Simulation summary

According to HSE06@PBE, beta-tin(II) selenide (remark: doubtful) has a calculated E$_g$ of 0.62 eV. Experimentally, SnSe (orthorhombic distorted rocksalt) has a band gap of 0.9 eV.
According to PBE+D3(BJ), hexagonal HgGeN$_2$ (P$\bar{6}$m2) (at the lattice parameters of HgSiN$_2$) has a calculated E$_g$ of 0.00 eV.
At the HSEsol level, cubic muriate of potash (Fm$\bar{3}$m) (at the lattice parameters of RbCl) shows a calculated E$_g$ of 5.80 eV. In the lab, unstrained KCl (NaCl structure, Fm-3m) shows a band gap of 8.48 eV.
At the GGA-PBEsol level, monoclinic InGaAlSb$_3$ (Cm) shows a calculated E$_g$ of 0.27 eV.
According to revTPSS, tetragonal BaSnTi$_2$O$_6$ (P4mm) has a calculated E$_g$ of 1.24 eV.
According to RPBE, vacancy-ordered double perovskite Cs2PbCl6 (Fm-3m) (+1.5% uniaxial strain along [111]) has a calculated E$_g$ of 1.08 eV.
At the r²SCANh level, rhombohedral ScIn$_3$O$_6$ (R3) shows a calculated E$_g$ of 3.76 eV.
At the GGA-PBE level, cubic InPt$_2$ (Fd$\bar{3}$m) shows a calculated E$_g$ of 0.00 eV.
At the GGA-PBE level, anti-CdCl2-type cesium monoxide (R$\bar{3}$m) shows a calculated E$_g$ of 0.98 eV. In the lab, Cs2O (R-3m) shows a band gap of 2.0 eV.
At the GGA-PBE level, hexagonal ZrSiC$_2$ (P6$_3$mc) shows a calculated E$_g$ of 0.70 eV.
According to HSE, hexagonal diamond elemental silicon (P6$_3$/mmc) ([0001] axis strained uniaxially by +0.8%) has a calculated E$_g$ of 1.04 eV. In the lab, unstrained Si (4-layer polytype, P63/mmc) shows a band gap of 1.2 eV (optical transmission).
At the PBE+D3(BJ) level, trigonal Ga$_8$Se$_7$S (P3m1) shows a calculated E$_g$ of 0.81 eV.